DFT (PBE) predicts that the (11-20) surface of PdNi in R-3m (6.7 Å film) has a work function of 4.52 eV.
PW91 gives a (100)-oriented surface of CaGa in #63 (7.9 Å film) a work function of 3.01 eV.
PBE+D3(BJ) gives a sheet of Sc2Bi2As3I3 in C2/m (2 layers) a work function of 4.98 eV.
vdW-DF-cx gives a thin (110)-oriented layer of iron platinum (about 8 Å thick, with Co for the outermost Fe) a work function of 4.94 eV.
DFT (PBE) gives the (11-20) surface of AuCuSn2 in P-3m1 (4.2 Å film) a work function of 4.52 eV.
DFT (PBE) predicts that a (11-20)-oriented surface of Li2CdSiGe2 in #160 (6.5 Å film) has a work function of 3.98 eV.
Experimentally, the (001) surface of Fe (Im-3m) has a work function of 4.67 eV ((001) face). DFT (PBE) predicts that a (001)-oriented surface of ferrite (iron) (9.9 Å film) has a work function of 3.88 eV.
DFT (PBEsol) predicts that the (10-10) surface of MgAl in R-3m (10.5 Å film) has a work function of 3.67 eV.
DFT (PBEsol) gives a (110)-oriented surface of Mg2PdZn in #123 (9.1 Å film) a work function of 4.01 eV.
DFT (PBE) predicts that a 2D slab of SnTiSe4 has a work function of 5.81 eV.
DFT (PBE) predicts that a (010)-oriented surface of NbSn2 in #70 (9.8 Å film) has a work function of 4.01 eV.
DFT-LDA predicts that a (110)-oriented surface of Fe2Ni in #67 (4.6 Å film) (remark: doubtful: the cells may differ in a second way, such as a distortion that only some of them made, so their differences needn't come from the stated change) has a work function of 4.55 eV.
DFT-LDA predicts that a (010)-oriented surface of TiPdSi2 in #11 (7.1 Å film) has a work function of 4.59 eV.
DFT (PBE) predicts that the (10-10) surface of TaMoN2 in P-3m1 (7.5 Å film) has a work function of 4.35 eV.
DFT (PBEsol) predicts that the (0001) surface of ScSn3 in P63/mmc (8.4 Å film) has a work function of 3.92 eV.
rev-vdW-DF2 gives the (100) surface of IrPtSi2 in Pmn21 (3.5 Å film) a work function of 4.86 eV.
DFT (PBEsol) gives the (010) surface of TiVSi4 in Amm2 (6.9 Å film) a work function of 4.56 eV.
DFT (PBEsol) gives the (110) surface of Heusler TiFe2Sn in Fm-3m (4.2 Å film) (remark: doubtful) a work function of 4.18 eV.
DFT (PBEsol) predicts that a (100)-oriented surface of CuBiOTe in #129 (4.0 Å film) has a work function of 3.70 eV.
DFT (r2SCAN) gives a (100)-oriented surface of Mg2Cu2SnSb in #31 (4.3 Å film) (remark: doubtful: the k-mesh, or the interpolation on it, may be too coarse) a work function of 4.22 eV.
DFT (PBEsol) gives a (010)-oriented surface of Pt2Mo-type VNi2 in #71 (5.3 Å film) a work function of 4.57 eV.
AM05 gives a thin (001)-oriented layer of iron diantimonide (about 8 Å thick, with Co for the outermost Fe) a work function of 4.22 eV.
DFT (PBE) predicts that a thin (100)-oriented layer of Mn2Fe3 (about 10 Å thick ({211} on the underlying cubic axes)) has a work function of 4.43 eV.
DFT (PBE) predicts that a (110)-oriented surface of HfTiGe2Si2 in #22 (8.7 Å film) has a work function of 4.08 eV.